PET-OMAD-S (machine-learned potential) run on IrNbW₂ in #40 finished: shear modulus (Hill average) = 112.6 GPa, Young's modulus (Hill average) = 297.8 GPa, Poisson's ratio (Hill average) = 0.322, longitudinal speed of sound in a polycrystal = 5.001 km/s, transverse speed of sound in a polycrystal = 2.560 km/s, elastic Debye temperature = 340.4 K
r²SCAN+SOC run on Ag₄Au₂NbS₈Ta in #115 finished: volume = 27 Å³ per atom
HSE run on InO₄P in #65 (remark: doubtful: two programs disagree under PBEsol) finished: lowest optical phonon at the zone centre (negative if imaginary) = 35.71 cm⁻¹
SCAN+rVV10 run on HfOZr in #156 finished: volume = 15 Å³ per atom
MACE-MPA-0 (machine-learned potential) run on CuHg₂InTe₄ in #8, under biaxial strain of +2.4% in the (010) plane finished: volume = 35 Å³ per atom
evGW0@r²SCAN run on chalcopyrite As₂SnZn, -2.4% [001] uniaxial strain finished: computed smallest direct gap = 0.602 eV [measured: unstrained As2SnZn (I-42d): band gap = 0.7 eV (polycrystal, thermal gap from Arrhenius slope of high-temperature conductivity)]
HSE run on Ag₂RuW in #38 finished: computed band gap = 0.0 eV
rSCAN run on Hf₂PtS₄Se₂ in #156 finished: computed band gap = 0.7 eV
r²SCAN run on ReRh₂ in #63, under biaxial strain of -2% in the (010) plane finished: computed band gap = 0.0 eV
SG4 run on ordered Hg₀.₂Zn₀.₈Te in #44 finished: mean electron effective mass = 0.06 electron masses
GGA-PBEsol run on Au₄CuIn₇ in #215 finished: lowest optical phonon at the zone centre (negative if imaginary) = 33.08 cm⁻¹
GGA-PBEsol run on Cd₃SeTe₅Zn₃ in #156, +2% [0001] uniaxial strain finished: lowest optical phonon at the zone centre (negative if imaginary) = 20.78 cm⁻¹
GGA-PBEsol run on scheelite SrWO4 in I41/a finished: bulk modulus = 72 GPa [measured: bulk modulus = 64 GPa]
r²SCAN run on AlNaSSe₃Zn₂ in #8 finished: mean electron effective mass = 0.19 electron masses
r²SCAN run on BiHfNi in #216, under biaxial strain of +3% in the (110) plane finished: density of states within about 0.2 eV of the Fermi level = 0.586 states/eV per atom, mean Fermi velocity = 4.730 10⁵ m/s, energy relative to the unstrained cell = 16.45 meV/atom, mean in-plane stress, positive in tension = 4.223 GPa
GGA-PBEsol run on Sc₂TiZn₃ in #65 finished: volume = 17 Å³ per atom
r²SCAN run on AgAuCdS₄Si in #82 finished: volume = 22 Å³ per atom
CHGNet 0.3.0 (machine-learned potential) run on L12 Ni3Ge in Pm-3m finished: volume = 11 Å³ per atom
HSE run on BaNb₂O₆ in #12 finished: volume = 16 Å³ per atom [measured: BaNb2O6 (P21/c): volume = 13.86 Å³/atom (diffraction)]
LDA run on AlIO₆Ra in #149 finished: formation energy = -2.2 eV per atom
B1WC run on K2BaMnBr6 in P-3m1 finished: net magnetic moment = 0.5 μB per atom
r²SCAN+rVV10 run on Al₂CdCl₈Zn in #1 (remark: doubtful) finished: hole mass (harmonic mean over directions) = 2.966 m_e
r²SCAN run on CuNbTiW in #47 finished: electron-phonon coupling constant λ = 0.527, electrons' mean free path at 300 K = 4.262 nm
r²SCAN run on AuAlS2 in C2/c finished: lattice constant a = 14.51 Å, lattice constant b = 3.554 Å, lattice constant c = 6.157 Å, density = 6.309 g/cm³, mean distance to the nearest neighbour = 2.338 Å, β of the conventional cell = 107.2 °